Computed values

BEEF-vdW run on Ti3Se5Te (P31m) finished: volume = 25 Å³/atom
r2SCAN run on Ag1 Pd3 (P6₃/mmc) finished: volume = 16 Å³/atom
r2SCAN run on Al2 Ga1 Y1 (P4/mmm) finished: volume = 19 Å³/atom
HSE12s run on Li5 Sc3 (Cmmm) finished: volume = 22 Å³/atom
PET-MAD-S 1.6 (machine-learned potential) run on Ba1 In2 Mg2 Sr2 (R-3m) finished: volume = 36 Å³/atom
PBEsol run on Cd2 Ga9 La3 Zn1 (F222) (remark: doubtful: it relaxed to a cell whose proportions differ from the given one's by over 8%) finished: volume = 20 Å³/atom
r²SCAN+D3(BJ)-ATM run on Ca2 O3 Zn1 (Immm) finished: volume = 12 Å³/atom
r2SCAN run on Mo1 Si1 Ta1 (Pnma) finished: volume = 15 Å³/atom
r²SCAN+rVV10 run on Co1 La3 (Pnma) finished: volume = 29 Å³/atom
PBEsol run on Co1 Mo4 Ta5 (P4/mmm) finished: volume = 16 Å³/atom
r²SCAN+SOC run on Au1 Zr8 (I4/mmm) finished: volume = 22 Å³/atom
PBEsol run on V3W3N4 (P4mm) finished: volume = 10 Å³/atom
PET-MAD-S 1.6+D3(BJ) (machine-learned potential) run on BaSrIn2Al2Te8 (P422) finished: volume = 36 Å³/atom
SevenNet-l3i5 (machine-learned potential) run on Ag2ZnF5 (Cmcm) finished: volume = 16 Å³/atom
PBEsol run on Tl5In3Te4 (P3m1) finished: volume = 32 Å³/atom
PET-OMat-S (machine-learned potential) run on Cs2 I5 Li3 (C2/m) finished: volume = 41 Å³/atom
CHGNet 0.3.0 (machine-learned potential) run on K2MnF5 (P4/mmm) (remark: not the ground state) finished: volume = 18 Å³/atom
OFR2 run on Cu1 Ga1 Pt2 (P4/mmm) finished: volume = 14 Å³/atom
r2SCAN run on calcium titanium oxide (R-3) finished: volume = 12 Å³/atom [observed: CaTiO3 (Pnma): volume 11.17 Å³/atom (diffraction)]
MACE-MPA-0 (machine-learned potential) run on Sn3Si3N8 (Pm) finished: volume = 14 Å³/atom
PBEsol run on Cu8 Rh2 Ta1 Ti1 (P-4m2) finished: volume = 12 Å³/atom
MACE-MPA-0 (machine-learned potential) run on Ni3 Ru4 (C2/m) finished: volume = 13 Å³/atom
r2SCAN run on Ca1 Cu1 In1 (P-62m) finished: volume = 22 Å³/atom
HSE06+D3 run on OsHBr2Cl4 (C2/m) finished: volume = 27 Å³/atom
LDA run on Al4 Ga1 N5 (I4/m) finished: volume = 8 Å³/atom
r2SCAN run on ScNi2Pt2Zn (Imm2) finished: volume = 15 Å³/atom
r2SCAN run on Cr4 Ru1 (I4/m) finished: volume = 12 Å³/atom
optB86b-vdW run on Ta12Os3Ru (I4/mmm) finished: volume = 17 Å³/atom
r2SCAN run on N1 Ni8 (Fm-3m) finished: volume = 10 Å³/atom
PBEsol run on W2PtAl3 (R-3m) finished: volume = 15 Å³/atom
MACE-MPA-0 (machine-learned potential) run on Co6 Si6 Ti1 (P6/mmm) finished: volume = 12 Å³/atom
r2SCAN run on Se4 Ta2 Ti1 (C2/m) finished: volume = 20 Å³/atom